Computed values

Cu8In7SbSe8S8 in P1, NSP calculation by r²SCANh -> atomic volume 22.9 Å^3/atom
CaHfO3 (calcium hafnate) in I4/mcm by HSE06 -> atomic volume 13.0 Å^3/atom
BaAuGa in P2_13 by r²SCAN+rVV10 -> atomic volume 27.7 Å^3/atom
MgSeO4 in Cmcm by r²SCAN+rVV10 -> atomic volume 11.9 Å^3/atom
langasite-type BTGS by r²SCAN -> atomic volume 14.3 Å^3/atom; vs lab value: volume 14.17 Å³/atom (298 K, diffraction)
Ag8Ga7CrO16 in R-3m by HSE06 -> atomic volume 12.0 Å^3/atom
AgMgGaTe3 in Cc by r²SCAN+rVV10 -> atomic volume 31.2 Å^3/atom
Sr3SnO4 in Pmn2_1 by r²SCAN -> atomic volume 17.2 Å^3/atom
Li2Mg7 in Fmmm, NSP calculation by r²SCAN -> atomic volume 21.4 Å^3/atom
KBi5Nb4O18 in Cm by r²SCAN+rVV10 -> atomic volume 13.6 Å^3/atom
SrNi2Ga2 in I4/mmm by r²SCAN -> atomic volume 18.2 Å^3/atom
NiVTe2 in P-3m1, NSP calculation by r²SCAN -> atomic volume 19.2 Å^3/atom
LaSnH in Cmcm by r²SCAN -> atomic volume 21.3 Å^3/atom
Tl3HgBr5 in I4/mcm by HSEsol -> atomic volume 31.7 Å^3/atom
ordered ZnSe0.8S0.2 in I-4 by r²SCAN+rVV10 -> atomic volume 21.8 Å^3/atom
Sr16BeZn7P16 in P1 by HSEsol -> atomic volume 24.5 Å^3/atom